1. beta-cristobalite SiO2 (space group I-42d, No. 122), shear strain of +1.5% between the [110] and [001] directions: evGW0@r2SCAN calculated minimum vertical band gap 9.472 eV [experimental value: unstrained SiO2 (P42/mnm): optical gap 8.75 eV (single crystal, 290 K, optical absorption threshold)]
2. InGa2P3 (space group P3m1), +1.6% biaxial strain in the (0001) plane, other dimensions held: SG4 calculated minimum vertical band gap 0.859 eV
3. ordered AlP0.4As0.6 (space group I-4m2, No. 119), lattice parameters set to Ga5P2As3 values: DFT-PBEsol calculated minimum vertical band gap 1.391 eV
4. Y2TeSeH2 (space group P-6m2, No. 187): HISS calculated minimum vertical band gap 2.651 eV
5. AlAs (space group P4_2/mnm, No. 136), uniaxial strain ε = -2.4% along [110]: optPBE-vdW calculated minimum vertical band gap 1.382 eV [experimental value: unstrained AlAs (F-43m): smallest direct gap 3.13 eV (Γ point)]
6. Ba3CaTe4 (space group P4/mmm): hybrid DFT (HSE06) calculated minimum vertical band gap 2.246 eV
7. ordered AlP0.5As0.5 (space group Pmc2_1, No. 26), uniaxial strain ε = +1% along [100]: hybrid DFT (HSE06) calculated minimum vertical band gap 2.387 eV
8. K3VSe4 (space group I-43m), on the lattice of Tl3VSe4: hybrid DFT (HSE06) calculated minimum vertical band gap 1.994 eV
9. ZnSe (space group R3m): BLYP calculated minimum vertical band gap 0.895 eV [experimental value: ZnSe (zincblende, F-43m): band gap 2.67 eV]
10. Pb2LaNbO6 (space group I4/m, No. 87): hybrid DFT (HSE06) calculated minimum vertical band gap 2.969 eV
11. BeO (space group P42/mnm), +1% biaxial strain in the (110) plane: hybrid DFT (HSE06) calculated minimum vertical band gap 8.906 eV [experimental value: unstrained BeO (P63mc): band gap 10.59 eV (ground-state structure, not zinc-blende)]
12. ZnTe (space group F-43m, No. 216): LDA (VWN) calculated minimum vertical band gap 0.992 eV [experimental value: band gap 2.3 eV (300 K)]